Calculated properties

[r2SCAN] O8SiSn6 (space group F-43m) (remark: without LO-TO splitting): highest zone-center phonon = 832 cm-1
[HSE06] AsNa2PRb4 (space group P-6m2), on the lattice of K4Na2PAs (remark: without LO-TO splitting): highest zone-center phonon = 186 cm-1
[HSE06] Ti4Nb3 (space group R-3m) (remark: without LO-TO splitting): highest zone-center phonon = 296 cm-1
[PBEsol] InP (indium phosphide) (space group I4/m), at 1 GPa (remark: without LO-TO splitting): highest zone-center phonon = 361 cm-1 [measured: InP (F-43m): highest zone-centre phonon = 304 cm⁻¹ (at room temperature, by Raman scattering, on a single crystal)]
[r2SCAN] BaPt2Zn2 (space group I4/mmm), +2.25% shear strain between [100] and [001] (remark: without LO-TO splitting): highest zone-center phonon = 170 cm-1
[PBEsol] NbNiPd (space group I4mm) (remark: doubtful: differences from other cells or methods may come from unequal k-meshes, smearings or other settings; without LO-TO splitting): highest zone-center phonon = 219 cm-1
[PBEsol] CdPtW (space group P4/nmm), +3% biaxial strain in the (001) plane (remark: without LO-TO splitting): highest zone-center phonon = 201 cm-1
[PBEsol] Au4BiIn2Sb (space group Fmmm) (remark: without LO-TO splitting): highest zone-center phonon = 133 cm-1
[PBEsol] Cu3SbSe4 (space group P-43m) (remark: without LO-TO splitting): highest zone-center phonon = 203 cm-1
[EAM (force field)] Ta4FeCo (space group I422) (remark: without LO-TO splitting): highest zone-center phonon = 303 cm-1
[PBEsol] Fe8Co2AlSn (space group I4/mmm) (remark: without LO-TO splitting): highest zone-center phonon = 327 cm-1
[LDA] ZnAt2 (space group P42/nmc) (remark: without LO-TO splitting): highest zone-center phonon = 203 cm-1